DFT results

MgAl2O4 spinel (space group Fd-3m) / a hybrid's calculation of manganese's light (HSE06 ΔSCF on r²SCAN+U's structure, scaled to measurement) / energy of Mn⁴⁺'s ²E line: 1.88 eV
MgScAlO4 (space group #10), ion: Mn4+ / a hybrid's calculation of manganese's light (HSE06 ΔSCF on r²SCAN+U's structure, scaled to measurement) / energy of Mn⁴⁺'s ²E line: 1.98 eV
Ca3Ti2O7 (space group #36) / a hybrid's calculation of manganese's light (HSE06 ΔSCF on r²SCAN+U's structure, scaled to measurement) / energy of Mn⁴⁺'s ²E line: 1.76 eV
Y2GaTaO7 (space group #74) / a hybrid's calculation of manganese's light (HSE06 ΔSCF on r²SCAN+U's structure, scaled to measurement) / energy of Mn⁴⁺'s ²E line: 1.83 eV
KNb(BO3)2 (space group #148) / a hybrid's calculation of manganese's light (HSE06 ΔSCF on r²SCAN+U's structure, scaled to measurement) / energy of Mn⁴⁺'s ²E line: 1.81 eV
monoclinic lithium zirconate (space group #15) / a hybrid's calculation of manganese's light (HSE06 ΔSCF on r²SCAN+U's structure, scaled to measurement) / energy of Mn⁴⁺'s ²E line: 1.85 eV
tetragonal tantalum oxyphosphate / a hybrid's calculation of manganese's light (HSE06 ΔSCF on r²SCAN+U's structure, scaled to measurement) / energy of Mn⁴⁺'s ²E line: 1.56 eV
pyrochlore lutetium titanate (space group #227), ion: Mn4+ / a hybrid's calculation of manganese's light (HSE06 ΔSCF on r²SCAN+U's structure, scaled to measurement) / energy of Mn⁴⁺'s ²E line: 1.86 eV
Rb2ZrO3 (space group C2/m) / a hybrid's calculation of manganese's light (HSE06 ΔSCF on r²SCAN+U's structure, scaled to measurement) / energy of Mn⁴⁺'s ²E line: 1.99 eV
dihydroxyaluminum sodium carbonate (space group #74) / a hybrid's calculation of manganese's light (HSE06 ΔSCF on r²SCAN+U's structure, scaled to measurement) / energy of Mn⁴⁺'s ²E line: 1.85 eV
pyrochlore lanthanum dititanate (space group #227) / a hybrid's calculation of manganese's light (HSE06 ΔSCF on r²SCAN+U's structure, scaled to measurement) / energy of Mn⁴⁺'s ²E line: 1.90 eV
AgTaO(SeO3)2 (space group #63) / a hybrid's calculation of manganese's light (HSE06 ΔSCF on r²SCAN+U's structure, scaled to measurement) / energy of Mn⁴⁺'s ²E line: 1.83 eV
lithium indium tungstate (space group #15) / a hybrid's calculation of manganese's light (HSE06 ΔSCF on r²SCAN+U's structure, scaled to measurement) / energy of Mn⁴⁺'s ²E line: 1.84 eV
MgInAlO4 (space group #10) / a hybrid's calculation of manganese's light (HSE06 ΔSCF on r²SCAN+U's structure, scaled to measurement) / energy of Mn⁴⁺'s ²E line: 1.95 eV
InAlO3 (space group R3c) / a hybrid's calculation of manganese's light (HSE06 ΔSCF on r²SCAN+U's structure, scaled to measurement) / energy of Mn⁴⁺'s ²E line: 1.82 eV